{"compound": "H2 N1 Na1", "space_group": "I-4, tetragonal", "method": "DFT-r2SCAN", "remark": "doubtful", "hole mass (harmonic mean over directions) [m_e]": 4.665}
{"compound": "calcite-type manganous carbonate", "method": "rSCAN", "remark": "not the ground state", "largest spin moment on one atom [μB]": 4.302, "experimental value": "ordered moment 5 μB (calcite, for Mn)"}
{"compound": "stannous sulfide", "system": "freestanding sheet", "method": "SCAN", "remark": "doubtful: it includes the strain energy of another functional's geometry", "formation energy [eV per atom]": -0.38}
{"compound": "chalcopyrite ZnGeP2", "space_group": "I-42d", "system": "+1% uniaxial strain along [001]", "method": "DFT-PBEsol", "volume [Å³ per atom]": 19.8, "experimental value": "unstrained ZnGeP2 (I-42d): volume 20.05 Å³/atom (diffraction)"}
{"compound": "face-centered cubic elemental rhodium", "system": "under 7.5 GPa", "method": "DFT-r2SCAN", "density of states within about 0.2 eV of the Fermi level [states/eV per atom]": 1.224, "mean Fermi velocity [10⁵ m/s]": 6.474}
{"compound": "Al4 O8 Sn1", "space_group": "C2/m, monoclinic", "system": "under biaxial strain of +1.5% in the (001) plane", "method": "rigid-ion Morse (force field)", "volume [Å³ per atom]": 10.4}
{"compound": "Bi2 Fe1 O6 Ru1", "space_group": "R3, rhombohedral", "method": "PET-OMat-S (machine-learned potential)", "volume [Å³ per atom]": 13.2}
{"compound": "Fe3PdN", "space_group": "Pm-3m", "method": "PET-OMat-S (machine-learned potential)", "shear modulus (Hill average) [GPa]": 39.21, "Young's modulus (Hill average) [GPa]": 109.1, "elastic constant C11 [GPa]": 249.4, "elastic constant C12 [GPa]": 125.8, "elastic constant C44 [GPa]": 28.67, "Poisson's ratio (Hill average)": 0.391}
{"compound": "Ag1 Cl2 Cu1", "space_group": "P3m1, trigonal", "system": "(0001) in-plane biaxial strain of +2.4%, no out-of-plane cell relaxation", "method": "PET-OMat-S (machine-learned potential)", "energy relative to the unstrained cell [meV/atom]": 5.537, "mean in-plane stress, positive in tension [GPa]": 1.508}
{"compound": "Al2PAs", "space_group": "R3m", "method": "PET-OMat-S (machine-learned potential)", "bulk modulus [GPa]": 74}
{"compound": "ceria (CeO2)", "space_group": "Fm-3m", "method": "DFT-PBE", "static dielectric constant": 31.8, "experimental value": "static permittivity 26 (bulk)"}
{"compound": "Al6 Nb1 Ti1", "space_group": "C2/m, monoclinic", "system": "under 8 GPa", "method": "DFT-PBEsol", "lattice constant a [Å]": 9.204, "lattice constant b [Å]": 3.745, "lattice constant c [Å]": 7.494, "density [g/cm³]": 4.262, "mean distance to the nearest neighbour [Å]": 2.644, "mean distance from the Ti site to its 12 nearest neighbours [Å]": 2.751}